According to PBE, YMgNiAl₃ in Cmcm has a cell volume per atom of 18 Å^3/atom.
At the r²SCAN+rVV10 level, Cs₂TlInF₆ in Fm3̄m shows a ρ of 5.63 g/cm3, a decomposition energy (negative if stable) of -2 meV atom⁻¹ and a cohesive energy (E_coh) of 3.99 eV atom⁻¹.
At the r²SCAN level, CsCuTiSe₃ in Cmc2₁ shows a ΔE_f of -1.2 eV atom⁻¹.
At the r²SCAN+rVV10 level, CrSbTe in Pmn2₁ shows a net spin moment of 1.0 μB per atom.
At the PBE level, Eu₂MgAg in Amm2 shows a ρ of 5.78 g/cm3, a decomposition energy (negative if stable) of 66 meV atom⁻¹, a cohesive energy (E_coh) of 2.14 eV atom⁻¹ and a DOS at the Fermi level of 0.92 per eV per atom.
At the r²SCAN level, La₅CoGe₃ in P6₃/mcm shows a cell volume per atom of 28 Å^3/atom.
According to PBEsol, cubic RuTe₂ has a ΔE_f of -0.4 eV atom⁻¹. As measured, RuTe2 (Pa-3) has a formation enthalpy of -121.1 kJ/mol (powder, 298.15 K, Knudsen effusion mass spectrometry at 860-1030 K).
According to r²SCAN+U, Y₂FeRuO₇ in Imma has a site magnetic moment (max.) of 3.95 Bohr magnetons, a spontaneous magnetization of 0.18 T, an absolute spin polarisation at the Fermi level of 100 % and an energetic preference for ferromagnetism over the lowest-lying alternative ordering of -150 meV per magnetic atom.
According to r²SCAN, TiFeCo₄Ge₂ in P4/mmm has a cell volume per atom of 12 Å^3/atom.
According to HSE06, LiAsO2 in C2/c has a computed minimum direct band gap of 5.29 eV.
According to r²SCAN, KCa₃OsO₆ in R3̄c has a site magnetic moment (max.) of 1.34 Bohr magnetons, a spontaneous magnetization of 0.00 T and an energetic preference for ferromagnetism over the lowest-lying alternative ordering of -27 meV per magnetic atom.
At the r²SCAN+rVV10 level, Ir2Bi7I3 in Cm shows a net spin moment of 0.0 μB per atom.
According to r²SCAN+U, Cs₃VCl₂F₄ in P4/mmm has a site magnetic moment (max.) of 1.50 Bohr magnetons, a spontaneous magnetization of 0.00 T and an energetic preference for ferromagnetism over the lowest-lying alternative ordering of -16 meV per magnetic atom.
According to r²SCAN+rVV10, AuF₃ in C2/c has a ρ of 7.28 g/cm3, a decomposition energy (negative if stable) of 29 meV atom⁻¹ and a cohesive energy (E_coh) of 2.74 eV atom⁻¹. Experimentally, AuF3 (P6122) has a density of 6.75 g/cm³ (293 K).
At the r²SCAN level, BaFe₂TeSe₂ in Pm shows a site magnetic moment (max.) of 3.20 Bohr magnetons, a spontaneous magnetization of 0.00 T and an energetic preference for ferromagnetism over the lowest-lying alternative ordering of -160.6 meV per magnetic atom.
According to HSE06, BaLaMgTaO6 in I-4 has a net spin moment of 0.0 μB per atom.
According to r²SCAN, Cs₂Au₂Sn in I4̄2d has a ΔE_f of -0.4 eV atom⁻¹.
According to r²SCAN, RhPdAg2Zn4 in P4/mmm has a ΔE_f of -0.3 eV atom⁻¹.
At the r²SCAN+rVV10 level, SrSnS₃ in Pnma shows a ΔE_f of -1.3 eV atom⁻¹.
At the HSE06 level, Mg₂ZnP₂ in P3̄m1 shows a computed minimum direct band gap of 1.99 eV.
According to r²SCAN+U, LiFeF₄ in Pbcn has a net spin moment of 0.0 μB per atom.
At the r²SCAN+U level, Sc₂Cr₂O₇ in C2/m shows a site magnetic moment (max.) of 1.49 Bohr magnetons, a spontaneous magnetization of 0.00 T and an energetic preference for ferromagnetism over the lowest-lying alternative ordering of -53 meV per magnetic atom.
At the r²SCAN level, Mg₂RhSe₄ in Imma shows a cell volume per atom of 22 Å^3/atom.
According to r²SCAN, ZrMoSi in Pnma has a net spin moment of 0.0 μB per atom.
According to PBE, Ti₂VC₃ in I4/mmm has a ΔE_f of -0.7 eV atom⁻¹.
At the PBE+U level, MnPdCl₆ in R3̄ shows a site magnetic moment (max.) of 4.47 Bohr magnetons, a spontaneous magnetization of 0.00 T and an energetic preference for ferromagnetism over the lowest-lying alternative ordering of -9 meV per magnetic atom.
According to r²SCAN, EuRhAsH in P4/nmm has a site magnetic moment (max.) of 6.54 Bohr magnetons, a spontaneous magnetization of 0.00 T, an absolute spin polarisation at the Fermi level of 0.0 % and an energetic preference for ferromagnetism over the lowest-lying alternative ordering of -18 meV per magnetic atom.
According to r²SCAN, Os₃As₂P₄ in Pnnm has a K_0 of 207 GPa.
According to r²SCAN, HfTiO₂ in P6̄ has a ΔE_f of -2.8 eV atom⁻¹.
According to HSEsol, K₂BeAs₂ in C2/c has a net spin moment of 0.0 μB per atom.
At the HSE06 level, Li₃CuS₂ in Ibam shows a computed bandgap of 3.4 eV.
At the r²SCANh level, LuCd₂TaO₆ in R3 shows a ΔE_f of -2.6 eV atom⁻¹.